skutterudite CoSb₃ (uniaxial [111] strain of +0.5%) was studied in PBE, where its mean atomic volume equals 23.7 Å3/atom. Measurements on unstrained CoSb3 (Im-3) find a volume of 23.05 Å³/atom (diffraction). Within SevenNet-0 (machine-learned potential), MoFeB (space group Fmmm, orthorhombic) ((001) biaxial strain, ε = +3%) is found to have a mean atomic volume of 11.3 Å3/atom. Ga4AlN5 (space group I-4m2) was studied in MACE-MPA-0+D3(BJ) (machine-learned potential), where its mean atomic volume equals 11.2 Å3/atom. Within PBE, GeSi₃ (space group P3m1, trigonal) ((0001) biaxial strain, ε = +2.4%) is found to have a mean atomic volume of 22.1 Å3/atom. Within AIREBO (force field), cubic diamond (C) is found to have a mean atomic volume of 5.6 Å3/atom. Measurements on it find a volume of 5.67 Å³/atom (323 K, diffraction). Within PBE, TiMoN2O2 (space group C2/m) (-1% biaxial strain in the (010) plane) is found to have a mean atomic volume of 12.7 Å3/atom. Within PBEsol, CdZnO₂ (space group P3m1, trigonal) is found to have a mean atomic volume of 14.0 Å3/atom. Zn₃Cd₄SeTe₆ (space group Cm, monoclinic) was studied in PET-MAD-S 1.6 (machine-learned potential), where its mean atomic volume equals 31.3 Å3/atom. palmierite-type Ba₃Nb₂O₈ (uniaxial [1-100] strain of +4.5%) was studied in r2SCAN, where its mean atomic volume equals 17.8 Å3/atom. Measurements on unstrained Ba3Nb2O8 (R-3m) find a volume of 17.29 Å³/atom (diffraction). Al₃As₂Sb (space group Cm, monoclinic) ((001) biaxial strain, ε = +3%) was studied in LDA, where its mean atomic volume equals 25.4 Å3/atom. Within PBE+D3(BJ), SnGeSe₄ (space group P2/m, monoclinic) is found to have a mean atomic volume of 23.8 Å3/atom. Within PET-OMat-S (machine-learned potential), cristobalite-type BAsO₄ is found to have a mean atomic volume of 12.0 Å3/atom. Experimentally, BAsO4 (I-4) has a volume of 11.26 Å³/atom (diffraction). Within SevenNet-l3i5 (machine-learned potential), HfPd₄AuZn₂ (space group R-3m, rhombohedral) is found to have a mean atomic volume of 16.1 Å3/atom. ZnGeN2 (space group Ima2) was studied in PBE, where its mean atomic volume equals 14.0 Å3/atom. Measurements on ZnGeN2 (Pna21) find a volume of 11.40 Å³/atom (diffraction). Within LDA, CoNi₂Mn (space group P2/m, monoclinic) (remark: doubtful) is found to have a mean atomic volume of 10.0 Å3/atom. Within r2SCAN, Cu6Sn5 (space group C2/c) (+3% biaxial strain in the (001) plane) is found to have a mean atomic volume of 18.3 Å3/atom. In the lab, unstrained Cu6Sn5 (C2/c) shows a volume of 17.78 Å³/atom (diffraction). Within PBE, GaAl3As4 (space group P-4m2) is found to have a mean atomic volume of 23.6 Å3/atom. Within PET-OMAD-S (machine-learned potential), InGa₂Bi₃ (space group P3m1, trigonal) ((10-10) biaxial strain, ε = +2.25%) is found to have a mean atomic volume of 34.6 Å3/atom. LaSnPb₂ (space group P4/mmm, tetragonal) was studied in PBEsol, where its mean atomic volume equals 28.1 Å3/atom. Within PET-OMat-S (machine-learned potential), SrC2N2S2 (space group C2/c) (-1.6% uniaxial strain along [010]) is found to have a mean atomic volume of 19.9 Å3/atom. In experiments on unstrained SrC2N2S2 (C2/c), the volume is 19.12 Å³/atom (diffraction). MnCoPd₃Ni₃ (space group P-4m2, tetragonal) ((001) biaxial strain, ε = -3%) was studied in PBE, where its mean atomic volume equals 12.7 Å3/atom. Within LDA, Ba2TiSi2O8 (space group P4bm) is found to have a mean atomic volume of 14.2 Å3/atom. In the lab, Ba2TiSi2O8 (P4bm) shows a volume of 14.55 Å³/atom (diffraction). CoPdSi4 (space group R-3m) (-2% uniaxial strain along [0001]) was studied in PET-MAD-S 1.6 (machine-learned potential), where its mean atomic volume equals 14.1 Å3/atom. Within PBE, Zn5S2Se2Te (space group R3m) (+2.4% biaxial strain in the (10-10) plane) is found to have a mean atomic volume of 24.0 Å3/atom.